{"formula": "hexagonal FeGe", "sg": "P6/mmm", "case": "on the r2SCAN structure", "xc": "RPA", "formation energy from the elements [eV per atom]": 0.0}
{"formula": "LiSrAl3N4", "sg": "P-1, No. 2", "case": "single point on the r2SCAN geometry", "xc": "PBEsol-1/2", "calculated energy gap [eV]": 5.1, "measured": "band gap = 4.7 eV"}
{"formula": "Magnéli phase V4O7", "xc": "BLYP", "cell volume per atom [Å^3/atom]": 11, "measured": "volume = 9.82 Å³/atom (diffraction)"}
{"formula": "CeRhIn5", "sg": "P4/mmm", "xc": "r²SCAN+D4", "remark": "in its own antiferromagnetic order", "net magnetic moment μ [μB per atom]": 0.0}
{"formula": "Ag2Nb(S2)(P2S6)", "sg": "Pnma", "xc": "HSE06+D3", "formation energy from the elements [eV per atom]": -0.5}
{"formula": "francisite (BiCu3O2(SeO3)2Cl)", "xc": "PBE+D3", "formation energy from the elements [eV per atom]": -0.8}
{"formula": "α-VIr", "xc": "HSEsol", "cell length a [Å]": 5.675, "lattice constant b [Å]": 6.682, "c lattice constant [Å]": 2.800, "measured": "a = 5.791, b = 6.756, c = 2.796 Å (diffraction, on the paper's own axes)"}
{"formula": "YbTe", "sg": "Fm-3m, No. 225", "xc": "optB86b-vdW", "bulk modulus B0 [GPa]": 44, "measured": "bulk modulus = 46 GPa (powder, high-pressure X-ray diffraction)"}